Task: estimate the PBEsol result for Al5P4As [Imm2] (-3% uniaxial strain along [100], other dimensions held) (remark: doubtful).
Answer: mean electronic relative permittivity 8.547 and long-wavelength refractive index (mean over directions) 2.924

Task: estimate the vdW-DF result for In<sub>2</sub>NI [P-6m2].
Answer: volume 32.8 Å³ per atom

Q: What does AM05 give for gold(III) oxide [Fdd2] (+2.4% uniaxial strain parallel to [001])?
A: The hole mass (harmonic mean over directions) is 2.294 m_e, the energy relative to the unstrained cell is 1.019 meV/atom and the uniaxial stress, positive in tension is 1.017 GPa.

Task: estimate the r2SCAN+rVV10 result for Al<sub>3</sub>NSb<sub>2</sub> [P3m1] (-3.6% (0001) biaxial strain, out-of-plane dimension fixed) (remark: doubtful: it includes the strain energy of another functional's geometry).
Answer: energy relative to the unstrained cell 10.76 meV/atom

Task: estimate the r²SCAN result for BaSrCoF6 [Aea2].
Answer: calculated gap between filled and empty bands at the mesh's k-points, which can be wider than the band gap (0 if under 0.1 eV) 1.98 eV

Q: What does PBE give for Sn<sub>4</sub>Ge<sub>2</sub>SeTe<sub>5</sub> [P3m1] (+3% (0001) biaxial strain)?
A: The lattice constant a is 4.499 Å, the lattice constant c is 21.46 Å, the density is 5.900 g/cm³, the mean distance to the nearest neighbour is 3.019 Å, the shortest distance from Sn to its first shell of neighbours is 2.942 Å and the longest distance from Sn to its first shell of neighbours is 3.371 Å.

Task: estimate the optB88-vdW result for 2H-tantalum disulfide.
Answer: calculated band gap 0.00 eV

Task: estimate the LDA result for Ru2Ni [Fm-3m].
Answer: density of states within about 0.2 eV of the Fermi level 1.613 states/eV per atom and mean Fermi velocity 3.523 10⁵ m/s

Q: What does PET-OMat-S (machine-learned potential) give for NbMoRu6 [P4/mmm]?
A: The elastic constant C44 is 171.9 GPa, the Poisson's ratio (Hill average) is 0.296, the longitudinal speed of sound in a polycrystal is 6.213 km/s, the transverse speed of sound in a polycrystal is 3.343 km/s and the elastic Debye temperature is 455.0 K.

Task: estimate the PBEsol result for iron monoboride [Pnma].
Answer: volume 7.7 Å³ per atom
Experiment gives it a volume of 8.23 Å³/atom (300 K, diffraction).

Task: estimate the LDA result for PtTa<sub>2</sub>P<sub>3</sub>F<sub>3</sub> [Cm].
Answer: calculated smallest direct gap 0.642 eV

Task: estimate the TPSS result for cubic perovskite yttrium orthoaluminate.
Answer: mean electron mass 0.46 electron masses